Computed values

| formula | symmetry | system | functional | average volume per atom [Å^3/atom] | observed |
|---|---|---|---|---|---|
| orthorhombic Mn$_{4}$O$_{2}$I$_{3}$Br | Amm2 | - | r²SCAN | 25.3 | - |
| Mo3Ru2B2C2 | R3m | - | r²SCAN | 10.9 | - |
| orthorhombic RbTcClF$_{4}$ | Ima2 | - | r²SCAN | 20.2 | - |
| TcAl2 | Cmcm | - | r²SCAN | 14.3 | - |
| monoclinic C$_{2}$H$_{6}$SBr$_{2}$ | P2$_{1}$/m | - | r²SCAN+D4 | 14.1 | - |
| orthorhombic KCr$_{2}$F$_{6}$ | P2$_{1}$2$_{1}$2$_{1}$ | - | r²SCAN+U | 16.4 | - |
| ZnBe4O5 | I-4m2 | - | r²SCAN | 7.7 | - |
| tetragonal Mn$_{4}$OSe$_{3}$ | I-42m | - | BEEF-vdW | 21.5 | - |
| Li2PdH2 | I4/mmm | - | r²SCAN | 9.8 | - |
| orthorhombic GdRe$_{2}$SiC | Cmcm | - | r²SCAN | 15.6 | - |
| rhombohedral Tl$_{2}$Ge(BO$_{3}$)$_{2}$ | R-3 | - | r²SCAN+rVV10 | 13.9 | - |
| Eu2Ta5O9 | P4/mmm | - | r²SCAN | 12.8 | - |
| trigonal K$_{4}$Cu$_{4}$Sn$_{5}$Sb$_{7}$ | P3m1 | spin-unpolarized | r²SCAN | 31.0 | - |
| orthorhombic YCuS$_{2}$ | P2$_{1}$2$_{1}$2$_{1}$ | - | r²SCAN | 20.0 | YCuS2 (Pnma): volume = 21.06 Å³/atom (diffraction) |
| Mg(OH)2·H2O | C2 | - | r²SCAN+D3 | 7.5 | - |
| CsLiS | P4/nmm | - | PBE | 27.0 | - |
| LaCu2In | Fm-3m | - | PBE | 20.6 | volume = 20.04 Å³/atom (diffraction) |
| NiC2N4H2 | Pnnm | - | r²SCAN+rVV10 | 9.8 | volume = 10.16 Å³/atom (293 K, diffraction) |
| Pt3Si | C2/m | - | r²SCAN | 14.9 | - |
| rhombohedral Bi$_{4}$Te$_{3}$Se$_{3}$ | R-3m | - | r²SCAN+rVV10 | 35.0 | - |
| orthorhombic RbBaPO$_{4}$ | Pnma | - | HSEsol | 15.7 | - |
| orthorhombic Pb$_{2}$TiTcO$_{6}$ | Imma | - | r²SCAN | 13.7 | - |
| tetragonal Rb$_{2}$MgSiS$_{4}$ | I-4 | - | r²SCAN+rVV10 | 26.6 | - |
| rhombohedral Mg$_{2}$NiIrO$_{6}$ | R3 | - | r²SCAN+U | 10.3 | - |